Simulation summary

compound  symmetry  case  theory  result  expt.
Na15Pb4  I-43d  -  r2SCAN meta-GGA  density 3.39 g/cm³; energy above competing phases -22 meV/atom; cohesive energy 1.66 eV/atom; states at Fermi level 0.44 per eV per atom  -
Cs2Pb2Sn2O7  P-3m1  -  r2SCAN+rVV10  computed band gap 3.26 eV  -
CuGaSi2P4  Pmn21  -  HSE06 with spin-orbit coupling  computed band gap 1.17 eV  -
ZnIn2Se3S  Amm2  -  r2SCAN meta-GGA  density-of-states mass of the electrons 0.16 mₑ; electron mass in the lightest direction 0.15 mₑ; electron mass in the heaviest direction 0.18 mₑ; electrons' distance to the next band at their edge 0.84 eV; density-of-states mass of the holes in r2SCAN 1.29 mₑ; hole mass in the lightest direction 0.34 mₑ  -
RbSbP2S6  P21  -  r2SCAN, of the electrons alone, at long wavelengths  birefringence 0.368; refractive index 2.360  -
ScZrCN  R3m  -  r2SCAN meta-GGA  computed band gap 0.00 eV  -
CuAl2SbTe2  I-4m2  -  r2SCAN meta-GGA  formation energy -0.36 eV/atom  -
ZnAl2S4  Fd-3m  -  r2SCAN meta-GGA  volume 17.9 Å³/atom  volume 17.88 Å³/atom (diffraction)
AgScS2  Pnma  -  HSE06 hybrid DFT  computed least direct gap 2.58 eV  -
BeCO3 (beryllium carbonate)  Cc  -  r2SCAN+rVV10  density 2.60 g/cm³; energy above competing phases 84 meV/atom; cohesive energy 6.03 eV/atom  -
MgRh2Tl  Fm-3m  -  r2SCAN meta-GGA  phonon-limited resistivity at 300 K 5.3 μΩ cm  -
Y2Zr2Te5  P-3m1  wavelength: 800, thickness: 10  PBE, from the optical spectrum  plasma energy of the free electrons 2.81 eV  -